First-principles data

compound, space group, system, method, result, observed
ordered Ba0.5Sr0.5CaOS, P3m1, -, WC, "computed direct gap E_g,dir 3.047 eV", -
cubic double perovskite Cs2InBiCl6, -, -, SCAN+rVV10, "computed direct gap E_g,dir 0.970 eV", -
HfN2O6F2, P-3m1, -, HSE06+D3, "computed direct gap E_g,dir 4.973 eV", -
K2HgSiSe4, I-42m, -, HSE, "computed direct gap E_g,dir 2.932 eV", -
tetragonal perovskite potassium niobate, -, uniaxial strain ∥ [001]: -4.5%, HSE, "computed direct gap E_g,dir 3.569 eV", -
zirconium trisulfide (ZrS3), P21/m, "(001) biaxial strain, ε = -2.4%", HSE06+D3(BJ), "computed direct gap E_g,dir 1.763 eV", "unstrained ZrS3 (ZrSe3 type, P21/m): smallest direct gap 2.57 eV (single crystal, E perpendicular to b, optical absorption)"
Cu2SiS3, Cmc21, -, HSE, "computed direct gap E_g,dir 2.665 eV", Cu2SiS3 (Cc): band gap 2.56 eV (powder)
wurtzite AlN, P63mc, -1% uniaxial strain along [0001], r²SCAN, "computed direct gap E_g,dir 4.865 eV", "unstrained AlN (hexagonal, P63mc): band gap 5.9 eV (293 K)"
Cu2ZnY2Se5, Cm, -, r²SCAN+SOC, "computed direct gap E_g,dir 1.455 eV", -
scheelite-type scandium vanadate, I41/a, "(001) biaxial strain, ε = +0.75%", DD-r²SCANH, "computed direct gap E_g,dir 4.363 eV", "unstrained ScVO4 (I41/amd): optical gap 3.49 eV (77 K, lowest band of the luminescence excitation spectrum)"
Al3PAsSb, P3m1, -, HSE, "computed direct gap E_g,dir 1.381 eV; orientationally averaged effective hole mass (harmonic average) 0.258 m₀", -
RbK2ReO4, I-4, -, evGW@r²SCAN, "computed direct gap E_g,dir 5.700 eV", -
LiClF2, P63/mmc, -, GW (G0W0@PBE), "computed direct gap E_g,dir 5.651 eV", -
Cd3GeI8, R-3m, -, HISS, "computed direct gap E_g,dir 3.495 eV", -
SrO3, Aea2, +4.5% [100]/[010] shear strain, HSE, "computed direct gap E_g,dir 4.412 eV", -
Na2AgCl3, Immm, -, PBEsol+D3(BJ), "computed direct gap E_g,dir 2.960 eV", -
SrInSiH, P3m1, -, r²SCAN, "computed direct gap E_g,dir 1.440 eV", -
chalcopyrite CuBSe2, -, uniaxial strain ∥ [110]: +1.5%, RS-DDH, "computed direct gap E_g,dir 2.220 eV", -
ordered Sc0.5In0.25Al0.25N, P3m1, -, r²SCANh, "computed direct gap E_g,dir 2.845 eV", -
B2PSb, R3m, "(11-20) biaxial strain, ε = +1.5%", r²SCAN50, "computed direct gap E_g,dir 4.187 eV", -
GaAlS3, Cc, +1.5% uniaxial strain along [001], HSE, "computed direct gap E_g,dir 3.323 eV", -
ordered Hg0.5Cd0.5Se0.5Te0.25S0.25, P1, -, HSE, "computed direct gap E_g,dir 0.720 eV; orientationally averaged effective hole mass (harmonic average) 0.166 m₀", -
tI16-B2CO, -, -, mTASK, "computed direct gap E_g,dir 4.972 eV", -
Ga5AlP4Sb2, Pmm2, -, B1WC, "computed direct gap E_g,dir 1.110 eV", -
MgLaNS, P4/mmm, -, HSE, "computed direct gap E_g,dir 1.202 eV", -
CaNa2SiSTe3, Cm, -, DD-PBE0, "computed direct gap E_g,dir 2.059 eV", -
marcasite-type osmium diphosphide, Pnnm, -, HSE, "computed direct gap E_g,dir 1.738 eV", -
CdGaSbTe, R3m, +1.5% biaxial strain in the (0001) plane, B3PW91, "computed direct gap E_g,dir 0.625 eV; strain energy E_s 3.292 meV per atom; ⟨σ_∥⟩ (tension positive) 1.293 GPa", -
BeGaAlSe4, I-4, "(001) biaxial strain, ε = +1.6%", B3LYP+SOC, "computed direct gap E_g,dir 2.625 eV; strain energy E_s 2.866 meV per atom; ⟨σ_∥⟩ (tension positive) 1.185 GPa", -
RbCdP, P4/nmm, -, DFT-LDA, "computed direct gap E_g,dir 0.542 eV", -
InAlBP3, Pmn21, -, GGA-PBEsol, "computed direct gap E_g,dir 0.338 eV", -
ordered In0.5Ga0.5As0.25Sb0.25P0.5, Pm, P = 0.5 GPa, HSE, "computed direct gap E_g,dir 0.689 eV", -